UH8C14O6 (C2/m) was studied in r²SCAN+rVV10 (remark: elastically unstable), where its C11 equals 19.6 GPa, its C12 equals 12.9 GPa, its C13 equals 19.6 GPa, its C22 equals 215 GPa, its C23 equals 32.0 GPa and its C33 equals 24.9 GPa.

Within DFT (r2SCAN), Rb2In2(Te4O10)(TeO3)2 (P-1) is found to have an energy above the convex hull of 0.0 meV/atom, an atomisation energy per atom of 3.90 eV per atom, a crystal density of 5.11 g/cm³ and a formation energy per atom including spin-orbit coupling of -1.378 eV per atom.

Within DFT (r2SCAN), Zr3RhAl3Ge2 (P-62m) is found to have a resistivity–mean free path product along the worst axis of 45.1 ×10⁻¹⁶ Ω m².

Nb3Co2Si (Fd-3m) was studied in DFT (r2SCAN), where its magnetization equals 0.32 T and its spin polarization at E_F equals 22 %.

La2Pd2Sn (Immm) was studied in DFT (r2SCAN), where its real part ε_1 of the complex permittivity for 633 nm light equals 0.37 and its absorptive part ε_2 of the complex permittivity for 633 nm light equals 19.

Within DFT (r2SCAN), Fe2Co3Al (Cmmm) is found to have a partial DOS of Fe 3d states at E_F per eV and Fe atom of 0.072, a partial DOS of Co 3d states at E_F per eV and Co atom of 0.11 and a partial DOS of Al 3p states at E_F per eV and Al atom of 0.21.

PdGaRhO6 (P42nm) was studied in DFT (r2SCAN), where its cell volume per atom equals 10.3 Å^3/atom.

Rh4BeSi2 (P4/mmm) was studied in DFT (r2SCAN), where its bare conduction-electron plasma energy E_p equals 6.63 eV, its lowest plasmon energy ħω_pl equals 21.90 eV, its −ε_1/ε_2 at 633 nm equals 0.20, its solar absorptivity of the opaque material equals 40 %, its visible light transmission (VLT) through a 10 nm film equals 33 % and its hyperbolic spectral bandwidth Δ(ħω) equals 0.00 eV.

Hf5Si3 (I4/mcm) was studied in DFT (r2SCAN), where its average Bader volume of Hf equals 16.1 Å^3 and its average Bader volume of Si equals 21.8 Å^3.

Within r²SCAN shifted to the HSE06 gap + SOC, Sr2BiInS5 (Cmc21) is found to have a n_a(589 nm) of 3.00, a refractive index for 589 nm light polarised parallel to the b-axis of 2.81 and a refractive index along the c axis at 589 nm of 2.90.

Within DFT (r2SCAN), LaPt2Sn (P63/mmc) is found to have an average Bader charge of La of 1.67 e, an average Bader charge of Pt of -1.11 e and an average Bader charge of Sn of 0.56 e.

C6H12BO4N2Br (P1) was studied in hybrid DFT (HSE06), where its computed band gap equals 5.42 eV.

Within DFT (r2SCAN), AcMgOsO6 (P312) is found to have an average Bader charge of Mg of 1.76 e, an average Bader charge of Ac of 2.42 e, an average Bader charge of Os of 2.79 e and an average Bader charge of O of -1.16 e.

SrCaZnSb2 (Cmc21) was studied in r²SCAN+rVV10, where its C44 equals 18.5 GPa, its C55 equals 32.9 GPa and its C66 equals 42.7 GPa.

K3BAs2 (C2/c) was studied in r²SCAN+rVV10, where its boron electric field gradient (V_zz) equals -2.59 ×10²¹ V/m², its B-site field-gradient asymmetry parameter equals 0.00, its size of the B NMR quadrupolar coupling C_Q equals 2.54 MHz, its highest B NQR frequency equals 1.27 MHz, its arsenic electric field gradient (V_zz) equals -2.78 ×10²¹ V/m² and its As-site field-gradient asymmetry parameter equals 0.09.

Within DFT (r2SCAN), Ti3ZnIn2 (P4/mmm) (remark: metallic, and in good metals electrons carry most of the heat) is found to have a B/G of 1.59, a longitudinal wave speed c_L of 5.33 km/s, a sound velocity v_T (shear mode) of 3.12 km/s, an average speed of sound of 3.46 km/s, a T_D of 394 K and a lower limit of lattice thermal conductivity of 0.94 W m-1 K-1.

Within r²SCAN + SOC, Tl2CdSnCl6 (R-3) is found to have a valence-band spin splitting Δ_v of 0.00 meV, a valence-band linear Rashba/Dresselhaus spin-splitting coefficient of 0.00 eV Å, a conduction-band spin splitting of 0.00 meV and a spin-splitting parameter α of the conduction band of 0.00 eV Å.

Tl3ScSb2Te6 (C2/m) was studied in r²SCAN+rVV10, where its scandium electric field gradient (V_zz) equals 0.38 ×10²¹ V/m², its Sc-site field-gradient asymmetry parameter equals 0.15, its size of the Sc NMR quadrupolar coupling C_Q equals 2.03 MHz, its highest Sc NQR frequency equals 0.434 MHz, its antimony electric field gradient (V_zz) equals -1.96 ×10²¹ V/m² and its Sb-site field-gradient asymmetry parameter equals 0.05.

When C7H3NF2 (P-1) is measured, the volume is 11.80 Å³/atom (174 K, diffraction). Within r²SCAN+rVV10, C7H3NF2 (P-1) is found to have a cell volume per atom of 10.9 Å^3/atom.

SrPdIn5 (P4/mmm) was studied in DFT (r2SCAN), where its modulus of rigidity equals 27.5 GPa, its modulus of elasticity equals 70.2 GPa, its negative ratio of transverse to axial strain equals 0.28, its crystal density equals 7.29 g/cm³, its bulk modulus B equals 52.6 GPa and its elastic anisotropy index Aᵁ equals 0.10.

Within DFT (r2SCAN), Y2Rh2Ir3B4 (Fmmm) is found to have a formation energy from the elements of -0.80 eV per atom.

KH2SeI (Pmma) was studied in r²SCAN+rVV10, where its effective electron mass in the c direction equals 0.34 m_0, its electron effective mass along b equals 0.43 m_0 and its m_e* along a equals 0.47 m_0.

Within DFT (r2SCAN), YbCoC2 (Amm2) is found to have a real part ε_1 of the complex permittivity for 633 nm light of 5.9 and an absorptive part ε_2 of the complex permittivity for 633 nm light of 13.

Ba2Mg5Sn3 (Ibam) was studied in hybrid DFT (HSE06), where its computed band gap equals 0.00 eV.